CrSbS₃ (chromium antimony trisulfide) (Pnma, #62) by r²SCAN+rVV10 → magnetisation μ_0M 0.34 T
La2YSn2 (P4/mbm) by r2SCAN → magnetisation μ_0M 0.048 T, spin polarization P at the Fermi energy -8 %
Nb₂Cu₃Zn (P6₃/mmc, #194) by r2SCAN → magnetisation μ_0M 0.31 T, spin polarization P at the Fermi energy -46 %
Zn₂Fe₃CrO₈ (R3̄m, #166) by r²SCAN+U → magnetisation μ_0M 0.94 T
YFe₄B₂ (Cmmm, #65) by r2SCAN → magnetisation μ_0M 1.19 T, spin polarization P at the Fermi energy -29 %
SrCuCrTe₃ (Cmcm, #63) by r²SCAN+rVV10 → magnetisation μ_0M 0.23 T, spin polarization P at the Fermi energy 59 %
BaCuV₂O₇ (Pnma, #62) by r²SCAN+U → magnetisation μ_0M 0.075 T
Rb2Np3RuO12 (P-1) by r²SCAN+U → magnetisation μ_0M 0.11 T
Y₂ZnMnO₆ (P2₁/c, #14) by r²SCAN+U → magnetisation μ_0M 0.32 T
Co₄Pt₃ (I4/mmm, #139) by r2SCAN → magnetisation μ_0M 1.14 T, spin polarization P at the Fermi energy -59 %
MnPt₁₂Zn₃ (P4/mmm, #123) by r2SCAN → magnetisation μ_0M 0.21 T, spin polarization P at the Fermi energy 4 %
ordered Rb₀.₅K₀.₅NpCl₄ (P1̄, #2) by r²SCAN+U → magnetisation μ_0M 0.22 T
CaCrF₅ (P2₁/c, #14) by r²SCAN+U → magnetisation μ_0M 0.36 T
Sr3Fe2HfO9 (P-3m1) by r²SCAN+U → magnetisation μ_0M 0.51 T, spin polarization P at the Fermi energy 100 %
TiFe₄Ga₃ (Pmmm, #47) by r2SCAN → magnetisation μ_0M 0.99 T, spin polarization P at the Fermi energy -25 %
Mn3Ti3S8 (R-3m) by r2SCAN → magnetisation μ_0M 0.13 T, spin polarization P at the Fermi energy -99 %
Rb₃PuF₆ (C2, #5) by r2SCAN → magnetisation μ_0M 0.27 T
La₂CoN₃ (Immm, #71) by r2SCAN → magnetisation μ_0M 0.28 T, spin polarization P at the Fermi energy -68 %
CuCr₂O₇·2H₂O (P2₁/c, #14) by r²SCAN+U+rVV10 → magnetisation μ_0M 0.069 T
KRuIO₆ (P312, #149) by r2SCAN → magnetisation μ_0M 0.17 T
C₂₀H₁₆N₁₄Ni (P1̄, #2) by r²SCAN+rVV10 → magnetisation μ_0M 0.045 T
Mn₂Pt₅Cu (I4/mmm, #139) by r2SCAN → magnetisation μ_0M 0.87 T, spin polarization P at the Fermi energy 14 %
monoclinic lithium hexafluorotitanate(III) by r²SCAN+U → magnetisation μ_0M 0.11 T
Sc₅InGa₂ (I4/mcm, #140) by r2SCAN → magnetisation μ_0M 0.086 T, spin polarization P at the Fermi energy 14 %
Zr₂CrNi₉ (P4/mmm, #123) by r2SCAN → magnetisation μ_0M 0.20 T, spin polarization P at the Fermi energy 90 %
allabogdanite (diiron phosphide) (Pnma, #62) by r2SCAN → magnetisation μ_0M 1.07 T, spin polarization P at the Fermi energy -50 %; vs measured: Fe2P (P-62m): saturation moment per atom = 0.98 μB (single crystal, 4.2 K, magnetization along the principal axes)
Y5Ir4Pd (P4/mmm) by r2SCAN → magnetisation μ_0M 0.013 T, spin polarization P at the Fermi energy 13 %
Rb₄Cu₃Br₁₀ (I4/mmm, #139) by r²SCAN+U+rVV10 → magnetisation μ_0M 0.010 T, spin polarization P at the Fermi energy -14 %
C₁₄H₁₈CoN₁₂O₈ (P1̄, #2) by r²SCAN+rVV10 → magnetisation μ_0M 0.067 T
Sc₆PtGe₂Se₃ (C2/m, #12) by r2SCAN → magnetisation μ_0M 0.022 T, spin polarization P at the Fermi energy -19 %
Zr₃CoIr₂Ga₂Al (Amm2, #38) by r2SCAN → magnetisation μ_0M 0.058 T, spin polarization P at the Fermi energy 4 %
MnFeSb (F4̄3m, #216) by r2SCAN → magnetisation μ_0M 0.43 T, spin polarization P at the Fermi energy 95 %